DFT results

## BaSr2Tl3S3Cl3 in Cm, -1% biaxial strain in the (001) plane
DFT (PBEsol) results
atomic volume: 30.6 A^3/atom

## NbO in Pm-3m, cubic
SevenNet-0 (machine-learned potential) results
atomic volume: 12.9 A^3/atom
experimental value: volume = 12.44 Å³/atom (diffraction)

## CuScO2 in C2/m, monoclinic
rigid-ion Morse (force field) results
atomic volume: 12.7 A^3/atom
experimental value: CuScO2 (P63/mmc): volume = 12.78 Å³/atom (200 K, diffraction)

## A15 Mo3Ge in Pm-3n
r2SCAN meta-GGA results
atomic volume: 15.0 A^3/atom

## Cs3TaSe2Po2 in Fmm2, orthorhombic
r2SCAN meta-GGA results
atomic volume: 47.3 A^3/atom

## In5Al3P8 in Cm, monoclinic
BEEF-vdW results
atomic volume: 24.3 A^3/atom

## BaInSi2Ge in Imm2, orthorhombic
r2SCAN meta-GGA results
atomic volume: 24.7 A^3/atom

## Ba2As in Fm-3m, cubic
rSCAN results
atomic volume: 40.8 A^3/atom
experimental value: Ba2As (I4/mmm): volume = 38.07 Å³/atom (diffraction)

## CaFeOS in P2_1, monoclinic, -1.2% biaxial strain parallel to (100)
r2SCAN meta-GGA results
atomic volume: 17.2 A^3/atom
experimental value: unstrained CaFeOS (P63mc): volume = 17.29 Å³/atom (293 K, diffraction)

## BaTiAs2 in P63/mmc, +3.6% biaxial strain in the (0001) plane
HSE06 hybrid DFT results
atomic volume: 25.4 A^3/atom

## KAs in Cmcm, orthorhombic
PET-OMat-S (machine-learned potential) results
atomic volume: 32.4 A^3/atom
experimental value: KAs (P212121): volume = 31.13 Å³/atom (293 K, diffraction)

## Sr2CuN2 in I4/mmm
DFT (PBEsol) results
atomic volume: 17.7 A^3/atom